Computed values

r2SCAN0 gives cubic BaO$_3$Ti (-4.5% equibiaxial strain in (001)) a theoretical band gap E$_g$ of 4.2 eV. When unstrained BaO3Ti (Pm-3m) is measured, the band gap is 3.41 eV (thermal gap from high-temperature equilibrium conductivity (above 600 C), conductivity minimum vs PO2).
PET-OMAD-S (machine-learned potential) gives Ge$_2$NbSi$_2$TaTi$_2$ (Pmm2) (+2% equibiaxial strain in (010)) a cell volume per atom of 16 Å³ per atom.
DFT-LDA predicts that fluorite CaF$_2$ (+2.4% equibiaxial strain in (001)) has a theoretical E$_g$ (direct) of 6.908 eV. Experiment gives unstrained CaF2 (Fm-3m) a smallest direct gap of 12.1 eV (far-UV reflectance).
r2SCAN meta-GGA predicts that Fe$_2$PSe$_5$ (Imma) (remark: doubtful: the cell isn't fully relaxed) has a cell volume per atom of 24 Å³ per atom.